{"formula": "Ru2VSi", "sg": "#225", "xc": "HSEsol", "V/N [A^3/atom]": 13}
{"formula": "Sc5Pb3", "sg": "#193", "xc": "GGA-PBE", "V/N [A^3/atom]": 25, "experiment": "volume 23.90 Å³/atom (diffraction)"}
{"formula": "2H-molybdenum diselenide", "sg": "#194", "xc": "GGA-PBE", "V/N [A^3/atom]": 24}
{"formula": "zircon-type lutetium orthovanadate", "xc": "HSEsol", "V/N [A^3/atom]": 12, "experiment": "volume 12.80 Å³/atom (298 K, diffraction)"}
{"formula": "Sr2Si5N8", "sg": "#31", "xc": "vdW-DF2", "V/N [A^3/atom]": 13}
{"formula": "BaCuB2O5", "sg": "#5", "xc": "r²SCAN", "V/N [A^3/atom]": 13, "experiment": "volume 13.04 Å³/atom (diffraction)"}
{"formula": "diindium tritelluride (In2Te3)", "sg": "#44", "xc": "r²SCAN", "V/N [A^3/atom]": 37, "experiment": "In2Te3 (F-43m): volume 35.18 Å³/atom (diffraction)"}
{"formula": "Tl3PS4", "sg": "Pnma", "xc": "r²SCAN", "V/N [A^3/atom]": 28, "experiment": "volume 26.53 Å³/atom (diffraction)"}
{"formula": "1T-ZrSe2", "sg": "P-3m1", "xc": "GGA-PBE", "V/N [A^3/atom]": 29}
{"formula": "scheelite SrWO4", "sg": "I41/a", "xc": "HSE", "V/N [A^3/atom]": 15}
{"formula": "BaSn2S5", "sg": "#56", "xc": "AM05", "V/N [A^3/atom]": 26, "experiment": "volume 25.21 Å³/atom (293 K, diffraction)"}
{"formula": "half-Heusler MnIrSn", "xc": "RPBE", "V/N [A^3/atom]": 20, "experiment": "volume 19.69 Å³/atom (diffraction)"}
{"formula": "calcium zinc oxysulfide (CaZnOS)", "sg": "#186", "xc": "vdW-DF-cx", "V/N [A^3/atom]": 17}
{"formula": "antifluorite lithium selenide", "sg": "#225", "xc": "HSE06+D3", "V/N [A^3/atom]": 16, "experiment": "volume 18.05 Å³/atom (diffraction)"}
{"formula": "L12 PdCu3", "sg": "#221", "xc": "vdW-DF-cx", "V/N [A^3/atom]": 12, "experiment": "volume 12.56 Å³/atom (diffraction)"}
{"formula": "Cs2SnI6", "sg": "Fm-3m", "xc": "vdW-DF3-opt2", "V/N [A^3/atom]": 43, "experiment": "volume 43.67 Å³/atom (293 K, diffraction)"}
{"formula": "Na2Be4(B2O5)(BO3)2", "sg": "P1", "xc": "GGA-PBE", "V/N [A^3/atom]": 10}
{"formula": "hcp cadmium metal", "xc": "BLYP", "V/N [A^3/atom]": 27, "experiment": "volume 21.59 Å³/atom (diffraction)"}
{"formula": "NaBa4Sb3O12", "sg": "Im-3m", "xc": "DFT-LDA", "V/N [A^3/atom]": 14, "experiment": "volume 14.18 Å³/atom (298 K, diffraction)"}
{"formula": "δ-cesium lead triiodide", "sg": "#62", "xc": "PBE+D3", "V/N [A^3/atom]": 45, "experiment": "volume 44.39 Å³/atom (293 K, diffraction)"}
{"formula": "copper iron selenide (CuFeSe2)", "sg": "#111", "xc": "r2SCAN+rVV10", "V/N [A^3/atom]": 21, "experiment": "CuFeSe2 (P-42c): volume 21.12 Å³/atom (diffraction)"}
{"formula": "NdGaO3", "sg": "Pnma", "xc": "rev-vdW-DF2", "V/N [A^3/atom]": 12, "experiment": "volume 11.44 Å³/atom (diffraction)"}
{"formula": "wolframite-type iron(II) tungstate", "xc": "HSE06+D3", "remark": "D3 may have made this false", "V/N [A^3/atom]": 11, "experiment": "volume 11.25 Å³/atom (diffraction)"}
{"formula": "AlB2-type ZrB2", "sg": "P6/mmm", "xc": "B3LYP", "V/N [A^3/atom]": 10, "experiment": "volume 10.18 Å³/atom (diffraction)"}